Computed values

Compound & Space group & measured & Method & Result \\
\hline
Sc3InS6 & R3 & - & Boltzmann equation in r2SCAN+rVV10 & share of the lattice thermal conductivity that is tunnelling between modes at 300 K by the Boltzmann equation in r2SCAN 9.18 %; ratio of the best direction's lattice thermal conductivity to the worst's at 300 K by the Boltzmann equation in r2SCAN 1.16; lattice thermal conductivity in its worst direction at 300 K by the Boltzmann equation in r2SCAN 2.94 W/(m K); mean width of the phonons, as a share of their frequency, at 300 K by the Boltzmann equation in r2SCAN 2.21 %; mean lattice thermal conductivity at 300 K by the Boltzmann equation in r2SCAN 3.10 W/(m K) \\
chalcopyrite BeGeAs2 & - & - & MPB, on r2SCAN with the gap of HSE06 & least pitch of two waveguides at 1550 nm 1054 nm \\
In2SiTe & I-42d, No. 122 & - & Boltzmann equation in r2SCAN+rVV10 & share of the lattice thermal conductivity that is tunnelling between modes at 300 K by the Boltzmann equation in r2SCAN 1.22 %; ratio of the best direction's lattice thermal conductivity to the worst's at 300 K by the Boltzmann equation in r2SCAN 1.20; lattice thermal conductivity in its worst direction at 300 K by the Boltzmann equation in r2SCAN 5.44 W/(m K); mean width of the phonons, as a share of their frequency, at 300 K by the Boltzmann equation in r2SCAN 0.75 %; mean lattice thermal conductivity at 300 K by the Boltzmann equation in r2SCAN 6.18 W/(m K) \\
half-Heusler RhScTe & - & - & r2SCANh & calculated least direct gap 1.28 eV; calculated band gap with spin-orbit coupling 1.15 eV; density 7.46 g/cm³; energy above competing phases -111 meV/atom \\
ZnMg2Te3 & Cc, No. 9 & - & strained cells' stresses (r2SCAN) & longitudinal modulus, as AMSET was given it 63 GPa \\
Zr3SiO8(103) surface & I-42m, No. 121 & - & DFT (r2SCAN) & surface energy 1.5 J/m² \\
W3Bi2O12 & P21/c, No. 14 & - & hybrid DFT (HSE06) & formation energy -1.9 eV per atom \\
FeMoTa4 & P4/mmm, No. 123 & - & r2SCAN, from the optical spectrum & plasma energy of the free electrons 5.05 eV \\
CrMnF5 & C2/c, No. 15 & volume = 13.26 Å³/atom (diffraction) & hybrid DFT (HSE06) & volume 13 Å³ per atom \\
SnIn3I5 & P212121, No. 19 & - & r2SCAN+rVV10 & formation energy -0.5 eV per atom \\
UCd2O5 & C2/c, No. 15 & - & DFT (r2SCAN) & volume 15 Å³ per atom \\
AuLaSb2 & P4/nmm, No. 129 & volume = 25.66 Å³/atom (diffraction) & r2SCAN+rVV10 & volume 26 Å³ per atom \\
YSi2(131) surface & Cmmm, No. 65 & YSi2 (phase not stated): work function = 3.2 eV (thermionic emission) & DFT (r2SCAN) & work function 4.0 eV \\
AlZr2N & Cmcm, No. 63 & - & DFT (r2SCAN) & formation energy -1.2 eV per atom \\
Sn2CuLi2 & I41/amd, No. 141 & - & r2SCAN+rVV10, from the Fermi surface & mean plasma frequency 5.16 eV \\
Ga3Y5 & P63/mcm, No. 193 & Ga3Y5 (P4/ncc): volume = 25.85 Å³/atom (diffraction) & DFT (r2SCAN) & volume 27 Å³ per atom \\